DFT results

When Zr2PtPdGa2 (P-6m2) is calculated with HSE, the density of states within about 0.2 eV of the Fermi level is 0.482 states/eV per atom.
When a neutral Y-on-Al antisite in Y3FeAl3Sn2 (P-62m) (27-atom cell) is calculated with r²SCAN, the density of states within about 0.4 eV of the Fermi level is 0.408 states/eV per atom.
We ran HSE on Cd3SeTe2 (Cm) and found that its calculated widest gap near the Fermi level is 1.348 eV and its calculated gap between filled and empty levels is 1.348 eV.
When Hf4ZnAlN2 (P-6m2) is calculated with r²SCAN, the lattice constant a is 3.203 Å and the lattice constant c is 14.01 Å.
When a neutral Ca-site vacancy (VCa) in CaOBr (C2/m) (simulation box of 24 atoms) is calculated with HSE06+D3(BJ), the calculated widest gap near the Fermi level is 3.287 eV, the calculated gap between filled and empty levels is 0.274 eV, the net spin moment of the cell is 2 μB and the largest spin moment on one atom is 0.350 μB.
We ran HSE on a substitutional Ga impurity at the Sc site (GaSc) in delafossite ScCuO2 (R-3m) (1-in-7 replacement) (remark: doubtful: the k-points may have missed a band edge, or a crossing of bands) and found that its calculated widest gap near the Fermi level is 3.685 eV and its calculated gap between filled and empty levels is 3.685 eV. Measurements on undoped ScCuO2 (3-layer polytype, R-3m) find an optical gap of 3.88 eV (powder, UV-vis absorption spectra).
When V9W (P21/m) is calculated with GGA-PBEsol, the calculated band gap is 0.00 eV.
We ran r²SCAN on a (100) slab of HgZnSeTe (Pmn21) (d_slab = 8.5 Å) and found that its surface energy is 0.19 J/m².
When Sr3Al2P4 (C2/c) is calculated with DD-r2SCANH, the calculated widest gap near the Fermi level is 2.276 eV and the calculated gap between filled and empty levels is 2.276 eV.
We ran PBE0 on GaSc2Al2N5 (C2/m) and found that its calculated band gap is 3.15 eV.
We ran HSE on a (110) slab of CaZr4Zn5 (P4/mmm) (d_slab = 9.5 Å) and found that its work function is 3.86 eV.
When a (11-20) slab of AgTlO2 (R-3m) (d_slab = 12.0 Å) is calculated with HSE03, the electron affinity is 5.14 eV.
We ran r²SCAN on K2Hg2AsSb (P3m1) and found that its formation energy is -0.45 eV per atom.
We ran GGA-PBEsol on the (110) surface of MnAl4 (I4/m) (13.2 Å film) and found that its mean distance to the nearest neighbour is 2.625 Å, its distance between the film's outermost nuclei is 12.19 Å and its shortest distance between two atoms is 2.593 Å.
We ran r2SCAN+D3(BJ) on a neutral Pd-site vacancy (v(Pd)) (site 3 of 3) in V3Pd5 (Cmmm) (in the vanadium-rich limit, using a cell of 32 atoms) (remark: doubtful: it includes the strain energy of another functional's geometry) and found that its formation energy is 1.37 eV.
When the (100) surface of CaPdAuGa2 (P4/nmm) (4.2 Å film) is calculated with r²SCAN (remark: doubtful), the work function is 3.66 eV.
We ran r²SCAN on a neutral Na-site vacancy (VNa) in Na2RuF6 (P-31m) (simulation box of 27 atoms) and found that its mean outward shift of the defect site's first shell of neighbours is 0.059 Å and its largest shift of a host atom is 0.305 Å.
We ran r²SCAN on a substitutional Pt impurity at the Ni site (PtNi) in a sheet of NiS2 (nickel disulfide) (1-in-8 replacement) and found that its substitution energy is -0.09 eV.
When a neutral O-site vacancy (VO) (site 1 of 3) in KH3Cu2P2O8F2 (C2/m) (36-atom supercell, referenced to the pure elements) is calculated with r²SCAN (remark: doubtful: the run may have ended in a false, metastable or unconverged electronic or spin state), the formation energy is 3.44 eV.
When a (110) slab of NiTaO4 (I41md) (d_slab = 11.6 Å) is calculated with HISS, the largest spin moment on one atom is 1.065 μB.
We ran DFT-LDA on a (11-20) slab of Cd2HgSSe2 (P3m1) (d_slab = 4.3 Å) and found that its electron affinity is 4.04 eV.
We ran PET-OMat-S (machine-learned potential) on neutral H at an interstitial site (H(i)) in CaF2 (calcium fluoride) (Pnma) (in the calcium-rich limit, using a cell of 24 atoms) and found that its formation energy is 3.22 eV.
We ran optPBE-vdW on a neutral Nb vacancy in MgNbGa2 (P4/mmm) (32-atom cell, from the pure elements) (remark: doubtful: it includes the strain energy of another functional's geometry) and found that its formation energy is -0.62 eV.
When Ca substituting for K (12-fold site) in K3Zn2F7 (I4/mmm) (1 in 6) is calculated with OFR2 (remark: doubtful: it includes the strain energy of another functional's geometry), the substitution energy is 0.32 eV.
We ran GGA-PBEsol on Sn2Ge3 (Cm) and found that its density of states within about 0.4 eV of the Fermi level is 0.109 states/eV per atom.
We ran HSE on a (10-11) slab of Fe3Ga2 (R-3m) (d_slab = 6.7 Å) and found that its calculated band gap is 0.00 eV.
When a neutral Au-on-Ga antisite (next to 1 Au and 4 Te) in AuGaTe2 (P1) (32-atom cell) is calculated with HSE06+D3(BJ), the calculated widest gap near the Fermi level is 0.582 eV and the calculated gap between filled and empty levels is 0.141 eV.
When a (110) slab of Mg5HfAg4 (P4/mmm) (d_slab = 8.9 Å) is calculated with MS-PBEl (remark: doubtful: it includes the strain energy of another functional's geometry), the surface energy is 1.02 J/m².
We ran GGA-PBEsol on a thin (010)-oriented layer of MgNi5 (roughly 11 angstroms thick) and found that its density of states within about 0.2 eV of the Fermi level is 1.380 states/eV per atom, its spin polarisation near the Fermi level is -69.45 % and its largest spin moment on one atom is 0.576 μB.
We ran HSE on the (010) surface of Cd3Hg2S2Te3 (Cm) (8.8 Å film) and found that its electron affinity is 3.98 eV.
We ran optB86b-vdW on the (110) surface of ScHfRhCo (F-43m) (6.7 Å film) and found that its work function is 4.19 eV.
We ran TM on a neutral O-site vacancy (VO) (3-fold site) in a sheet of AgSeO3 (simulation box of 20 atoms) (remark: doubtful) and found that its work function is 5.72 eV.